{"formula": "(100)-oriented tetragonal NiPd2 surface", "sg": "I4/mmm", "case": "slab thickness = 6.8 Å", "xc": "HSEsol", "calculated E_gap [eV]": 0.00}
{"formula": "(100)-oriented tetragonal Au3Pt surface", "sg": "I4/mmm", "case": "slab thickness = 8.2 Å", "xc": "DFT (PBEsol)", "calculated E_gap [eV]": 0.00}
{"formula": "(010)-oriented monoclinic BiRuSb surface", "sg": "P21/c", "case": "slab thickness = 6.8 Å", "xc": "AM05", "remark": "doubtful: the gap is so narrow that the bands may be crossed or inverted", "calculated E_gap [eV]": 0.05}
{"formula": "Ga3AlSeTe5", "sg": "Cm", "case": "(010) surface, 6.2 Å film", "xc": "HSE06 hybrid DFT", "calculated E_gap [eV]": 1.98}
{"formula": "(100)-oriented orthorhombic Zn2CuAu surface", "sg": "Pmmn", "case": "slab thickness = 6.6 Å", "xc": "r²SCAN+D3(BJ)-ATM", "calculated E_gap [eV]": 0.00}
{"formula": "Ba2Sr2P2O", "sg": "I4/mmm", "xc": "r2SCAN meta-GGA", "calculated E_gap [eV]": 0.93}
{"formula": "tetragonal LaBa4O5", "sg": "I4", "xc": "HSEsol", "calculated E_gap [eV]": 0.00}
{"formula": "(110)-oriented tetragonal Ag8Sb surface", "sg": "I4/mmm", "case": "slab thickness = 12.3 Å", "xc": "r2SCAN meta-GGA", "calculated E_gap [eV]": 0.00}
{"formula": "SrBi2O6", "sg": "P-31m", "case": "(11-20) surface, 11.2 Å film", "xc": "optB88-vdW", "calculated E_gap [eV]": 0.80, "expt.": "bulk SrBi2O6 (P-31m): optical gap = 2.0 eV (diffuse reflectance)"}
{"formula": "orthorhombic Al3In4N7", "sg": "Imm2", "xc": "HSE06 hybrid DFT", "calculated E_gap [eV]": 1.81}
{"formula": "(11-20)-oriented trigonal CdTlSbCl6 surface", "sg": "P312", "case": "slab thickness = 10.2 Å", "xc": "HSEsol", "calculated E_gap [eV]": 4.11}
{"formula": "orthorhombic MoTaS2Se2", "sg": "Pmc21", "xc": "rVV10", "calculated E_gap [eV]": 0.00}
{"formula": "orthorhombic Zn2ZrSc", "sg": "Cmcm", "xc": "r²SCAN+D3(BJ)-ATM", "calculated E_gap [eV]": 0.00}
{"formula": "(010)-oriented monoclinic Al5GaMn4 surface", "sg": "C2/m", "case": "slab thickness = 7.9 Å", "xc": "HSE06 hybrid DFT", "calculated E_gap [eV]": 0.00}
{"formula": "orthorhombic Pd3Co3Fe", "sg": "Imm2", "xc": "HSE06 hybrid DFT", "calculated E_gap [eV]": 0.00}
{"formula": "orthorhombic CoIr3Ni3Ru5", "sg": "Imm2", "xc": "vdW-DF2", "calculated E_gap [eV]": 0.00}
{"formula": "tetragonal Bi3O4I", "sg": "P4/mmm", "xc": "MS1", "calculated E_gap [eV]": 1.57}
{"formula": "tetragonal zirconium titanate (ZrTiO4)", "sg": "I41md", "xc": "MS-PBEl", "calculated E_gap [eV]": 2.80, "expt.": "ZrTiO4 (alloy, Pbcn): band gap = 3.65 eV (diffuse reflectance at room temperature)"}
{"formula": "Zr2Rh2Au", "sg": "P4/mbm", "case": "(100) surface, 3.7 Å film", "xc": "r²SCAN+SOC", "calculated E_gap [eV]": 0.00}
{"formula": "Co5Si", "sg": "P4/mmm", "xc": "DFT-LDA", "calculated E_gap [eV]": 0.00}
{"formula": "(11-20)-oriented rhombohedral Al3Cu3Ni surface", "sg": "R3m", "case": "slab thickness = 5.4 Å", "xc": "DFT (PBEsol)", "calculated E_gap [eV]": 0.00}
{"formula": "tetragonal HgAgCuSiS4", "sg": "I-4", "xc": "HLE17", "calculated E_gap [eV]": 1.08}
{"formula": "PdZr6Se2", "case": "(10-10)-oriented film, approximately 13 Å thick, indexed in the unit cell of the ordered structure", "xc": "HISS", "calculated E_gap [eV]": 0.00}
{"formula": "Pb2SSe", "sg": "P4/nmm", "case": "(110) surface, 12.3 Å film", "xc": "HSE03", "calculated E_gap [eV]": 1.71, "expt.": "bulk PbS0.5Se0.5 (alloy, Fm-3m): band gap = 0.33 eV (300 K)"}
{"formula": "(001)-oriented triclinic CuSrO4 surface", "sg": "P-1", "case": "slab thickness = 18.4 Å", "xc": "r2SCAN meta-GGA", "calculated E_gap [eV]": 0.00}
{"formula": "Hf2S", "sg": "P63/mmc", "case": "(11-20) surface, 5.0 Å film", "xc": "r2SCAN meta-GGA", "calculated E_gap [eV]": 0.00}
{"formula": "(010)-oriented orthorhombic InScYN3 surface", "sg": "Pmmn", "case": "slab thickness = 9.4 Å", "xc": "HSE06 hybrid DFT", "calculated E_gap [eV]": 2.27}
{"formula": "tetragonal Ga2AuAg3Ti2", "sg": "P4mm", "xc": "HSE06 hybrid DFT", "calculated E_gap [eV]": 0.00}
{"formula": "hexagonal Sn2Al3CoY3", "sg": "P-62m", "xc": "r2SCAN meta-GGA", "calculated E_gap [eV]": 0.00}
{"formula": "(010)-oriented monoclinic HgSn2Pb2S5 surface", "sg": "Cm", "case": "slab thickness = 8.3 Å", "xc": "HSE06 hybrid DFT", "calculated E_gap [eV]": 1.99}
{"formula": "monoclinic AgScBaSe3", "sg": "P21/m", "xc": "SCAN+rVV10", "calculated E_gap [eV]": 0.91}
{"formula": "USbAsO6", "sg": "Cm", "xc": "HISS", "calculated E_gap [eV]": 3.60}